Within LDA, AgHg2InSe2S2 (space group Fmm2) is found to have a Γ-point frequency of the computational cell's topmost phonon branch of 297.4 cm-1 and a ΔE_mix vs. I-42m AgHg2InS4 and I-42m AgHg2InSe4 of 3.531 meV atom⁻¹. ordered In0.75Ga0.25Sb0.25As0.75 (space group P3m1) was studied in HSE06, where its calculated band gap equals 0.00 eV. Within r2SCAN0, Au2HgGeS2Se2 (space group C2) is found to have a calculated direct gap E_g,dir of 3.333 eV. Within MACE-MPA-0 (machine-learned potential), ordered YAgSe1.5S0.5 (space group Cm) (at 2 GPa) is found to have a mean atomic volume of 24.8 Å³/atom. Ga2Al2BN5 (space group R3m) was studied in r2SCAN, where its mass density equals 4.580 g/cc, its mean nearest-neighbour (NN) spacing equals 1.803 angstrom, its unit-cell parameter a equals 3.042 angstrom, its lattice parameter c equals 37.23 angstrom and its average distance from the N site to the atoms in its nearest-neighbour shell equals 1.862 angstrom. Within EAM (force field), TaTiMo2 (space group C2/m) is found to have a lowest Γ-point phonon frequency excluding acoustic modes (imaginary reported as negative) of 92.53 cm-1. Within PBEsol, LaC2 (space group Fmmm) is found to have a mean atomic volume of 16.5 Å³/atom. Experiment gives LaC2 (I4/mmm) a volume of 16.95 Å³/atom (diffraction). TiSi2C3 (space group Pmm2) was studied in PBEsol, where its bulk modulus equals 199 GPa. VSnS2Se2 (space group Pm) (at 6 GPa) was studied in r2SCAN+D3(BJ), where its unit-cell parameter a equals 5.371 angstrom, its unit-cell parameter b equals 3.459 angstrom, its lattice parameter c equals 6.296 angstrom, its mass density equals 5.562 g/cc, its mean nearest-neighbour (NN) spacing equals 2.440 angstrom and its ⟨d_NN⟩ (V site, 6-fold coordination) equals 2.440 angstrom. Al2B2As3P (space group Pm) was studied in r2SCAN+D3(BJ)+SOC (remark: doubtful), where its conduction-band effective mass equals 0.36 mₑ. Within MACE-MPA-0 (machine-learned potential), Sr2OsRuFe2Si4 (space group C222) (remark: not the ground state) is found to have a ΔH_f of -0.46 eV/atom. Within PET-OMAD-S (machine-learned potential), LaPdZnPb2 (space group I-4m2) is found to have a lowest Γ-point phonon frequency excluding acoustic modes (imaginary reported as negative) of -58.26 cm-1. Within r2SCAN+D3(BJ)-ATM, HgHfCl6 (space group R-3) is found to have a conduction-band effective mass of 0.76 mₑ. Ba3Mg2Cu2As4 (space group P-3m1) was studied in LAK (remark: doubtful: it includes the strain energy of another functional's geometry), where its ΔH_f equals -0.93 eV/atom. Within HSE06, CaCdSi (space group Cmcm) is found to have a mean atomic volume of 23.7 Å³/atom. TiPtNiZn (space group I-4m2) was studied in r2SCAN, where its ΔH_f equals -0.68 eV/atom. Within LDA, PtIn2 (space group Fm-3m) (-1.2% biaxial strain parallel to (111)) is found to have an electronic density of states near the Fermi level (within about 0.2 eV) of 0.366 states/eV per atom, a mean Fermi velocity ⟨v_F⟩ of 11.66 10⁵ m/s, an E(ε) − E(0) of 2.612 meV atom⁻¹ and an average in-plane stress (tensile positive) of -1.704 GPa. KLaF4 (space group P4/mmm) was studied in PBEsol (remark: without LO-TO splitting), where its highest optical phonon frequency at Γ equals 367 cm-1. Within PBEsol, Mg2AuGaSe4 (space group I-42m) (at 8 GPa) is found to have a calculated direct gap E_g,dir of 1.244 eV. Within PBEsol+SOC, Ir2CoNi (space group C2/m) is found to have an electronic density of states near the Fermi level (within about 0.2 eV) of 1.384 states/eV per atom, a maximum atom-resolved spin moment of 1.580 Bohr magnetons and a largest single-atom μ_orb (magnitude) of 0.084 Bohr magnetons. Within r2SCAN, MgYCu2 (space group P4/mmm) is found to have a basal-plane ρλ of 10.94 10⁻¹⁶ Ω m² and a ρλ product along [001] of 9.200 10⁻¹⁶ Ω m². Within BEEF-vdW, Sc4Sb3Se (space group Pm-3m) (in the Sc4As3Se lattice) is found to have an electronic density of states near the Fermi level (within about 0.2 eV) of 0.271 states/eV per atom. Within GFN1-xTB (tight binding), InB4NAs4 (space group R3m) (+2.4% biaxial strain parallel to (10-10)) is found to have a calculated band gap of 0.00 eV. Cs2NaNbSe4 (space group I-42m) was studied in MS1, where its conduction-band effective mass equals 0.88 mₑ. Ge3C (space group P-4m2) was studied in PBEsol, where its bulk modulus equals 102 GPa. ScOBr (space group C2/m) was studied in vdW-DF2, where its mean atomic volume equals 21.3 Å³/atom. When ScOBr (Pmmn) is measured, the volume is 20.36 Å³/atom (293 K, diffraction). ordered In0.25Al0.75Sb0.25As0.75 (space group P3m1) (-1.5% biaxial strain parallel to (10-10)) was studied in LDA, where its mean atomic volume equals 24.5 Å³/atom. Sr2Cu (space group Pnnm) (in the Sr2Au lattice) was studied in vdW-DF-C09, where its electronic density of states near the Fermi level (within about 0.2 eV) equals 0.581 states/eV per atom. BeCd2Te3 (space group P3m1) was studied in mBEEF, where its mean atomic volume equals 30.8 Å³/atom. Within r2SCAN, Ca2AuCu3 (space group Cm) (in the Ca2AuZn3 lattice) is found to have an electron-phonon interaction constant lambda of 0.264 and a conduction-electron mean free path at 300 K of 12.96 nm. Ba3Mg3AsN2H3 (space group R3) was studied in MACE-MPA-0 (machine-learned potential), where its mean atomic volume equals 19.3 Å³/atom. AgCuAl2S4 (space group I-4) was studied in LDA (remark: doubtful: it includes the strain energy of another functional's geometry), where its ΔH_f equals -0.90 eV/atom.